Calculated properties

Calculations on Ni<sub>3</sub>Ag<sub>4</sub> (space group I4/mmm, No. 139) (in the Ni<sub>3</sub>Cu<sub>4</sub> lattice) with DFT-PBEsol yield a calculated E<sub>g</sub> of 0.0 eV.
Calculations on Mn3Co3Sn2 (space group Amm2) (-2% biaxial strain in the (001) plane) with DFT (LDA) yield a calculated E<sub>g</sub> of 0.0 eV.
Calculations on SrSnO<sub>3</sub> (space group Imma, No. 74) (at 7.5 gigapascals) with DFT-PBE yield a calculated E<sub>g</sub> of 2.0 eV. Measurements on SrSnO3 (Pnma) at ambient pressure find a band gap of 3.88 eV (powder, optical absorption edge).
Calculations on Mg<sub>2</sub>GeSiO<sub>6</sub> (space group Cc, No. 9) with HSE06@PBE yield a calculated E<sub>g</sub> of 5.5 eV.
Calculations on BiVO<sub>4</sub> (space group P4/nbm, No. 125) (-2% (001) biaxial strain) with DFT-PBEsol yield a calculated E<sub>g</sub> of 1.3 eV.
With hybrid DFT (HSE06), we obtain for CdSnSe2 (space group P-6m2) a calculated E<sub>g</sub> of 0.0 eV.
Calculations on marcasite FeTe<sub>2</sub> (under uniaxial strain of -1% in the [010] direction) with DFT (r2SCAN) yield a calculated E<sub>g</sub> of 0.4 eV. In experiments on unstrained FeTe2 (marcasite, Pnnm), the band gap is 0.92 eV (polycrystal, thermal gap, from data above 600 K).
Calculations on InGaPSb (space group Pm, No. 6) (in the InGaAsSb lattice) with DFT-PBEsol yield a calculated E<sub>g</sub> of 0.0 eV.